crystal; symmetry; experiment; theory; remark; result
galena (lead sulfide); -; C44 = 25 GPa (single crystal); r²SCAN; -; "C33 138 GPa; C44 20.5 GPa; C66 20.5 GPa"
potassium copper niobium sulfide (K2CuNbS4); No. 70; -; LAK; -; ΔHf -1.3 eV atom⁻¹
Heusler LiPd2Ge; Fm-3m; Debye temperature = 244 K (from the heat capacity's T³ term, on a polycrystal); PBE+D3; -; "longitudinal sound velocity 4.58 km s⁻¹; speed of sound (shear) 2.00 km s⁻¹; characteristic Debye temperature Θ 266 K"
LiIn; Fd-3m; bulk modulus = 39 GPa (NaTl type); r²SCAN+D4; -; K0 41 GPa
wurtzite zinc sulfide; -; a = 3.82, c = 6.26 Å (hexagonal); PBEsol; -; "cell parameter a 3.786 Å; cell parameter along the c axis 6.208 Å"
defect chalcopyrite CdGa2S4; I-4; volume = 22.37 Å³/atom (diffraction); r²SCAN; -; volume per atom 23 Å3/atom
rock-salt strontium oxide; -; shear modulus = 58.7 GPa (300 K, Hill average of single-crystal elastic constants), Young's modulus = 142.3 GPa (300 K, Hill average of single-crystal elastic constants), Poisson's ratio = 0.21, C11 = 160.1 GPa (cubic, single crystal, 300 K), C12 = 43.5 GPa (cubic, single crystal, 300 K); rVV10; -; "isotropic shear modulus 58.1 GPa; aggregate Young's modulus 143 GPa; isotropic Poisson's ratio 0.234; C11 177 GPa; C12 46.2 GPa; C13 46.2 GPa"
sinoite (disilicon dinitride oxide); -; shear modulus = 100 GPa (ceramic, 99.6% dense), Young's modulus = 220 GPa (ceramic, hot-pressed), Poisson's ratio = 0.2 (ceramic, hot pressed with 5 wt% MgO, 99% dense); MS2; -; "isotropic shear modulus 99.6 GPa; aggregate Young's modulus 238 GPa; isotropic Poisson's ratio 0.197; C11 312 GPa; C12 74.2 GPa; C13 47.8 GPa"
post-perovskite CaPtO3; -; -; HSE06, corrected for spin-orbit coupling; -; ΔHf -1.6 eV atom⁻¹
delta3-molybdenum mononitride; -; volume = 10.01 Å³/atom (diffraction); revPBE; -; volume per atom 10 Å3/atom
full-Heusler Ru2TiSi; -; band gap = 0.24 eV (polycrystal); HSE06; -; calculated E_gap 0.7 eV
CrBr3; R-3; formation enthalpy = -432.6 kJ/mol (298.15 K); r²SCAN+D3; D3 may have made this false; ΔHf -1.1 eV atom⁻¹
hexagonal Laves phase LaOs2; -; -; BEEF-vdW; -; net spin moment 0.0 Bohr magnetons per atom
Cr3Si; Pm-3n; -; revPBE; -; K0 238 GPa
Ti2CS MAX phase; -; a = 3.2, c = 11.2 Å (hexagonal); AM05; -; "cell parameter a 3.160 Å; cell parameter along the c axis 11.143 Å"
Sr2CuO2Cl2; I4/mmm; -; r²SCAN; in its own antiferromagnetic order; net spin moment 0.0 Bohr magnetons per atom
Eu (europium); No. 229; -; HSE06; -; volume per atom 50 Å3/atom
KV4O10; Cmcm; -; revPBE+D3; -; ΔHf -2.2 eV atom⁻¹
CsNO3 (cesium nitrate); No. 144; volume = 18.00 Å³/atom (diffraction); PBEsol; -; volume per atom 17 Å3/atom
LiBaF3; Pm-3m; static permittivity = 11.71 (cubic); B3LYP; -; low-frequency dielectric constant 17
α-tin selenide; No. 62; band gap = 0.8 eV (orthorhombic layered (GeS type), single crystal, 300 K, optical reflectance); optB88-vdW; -; calculated E_gap 0.6 eV
hexagonal lanthanum oxysulfide; -; -; r²SCAN+rVV10; -; cohesive energy per atom 6.95 eV atom⁻¹
Ta4AlC3 MAX phase; -; -; PBE+D3; the same as without the splitting, since it is a metal in PBE+D3; highest Γ-point phonon frequency including LO-TO splitting 727 cm-1
ThOS (thorium oxysulfide); No. 129; volume = 17.62 Å³/atom (100 K, diffraction); vdW-DF2; -; volume per atom 19 Å3/atom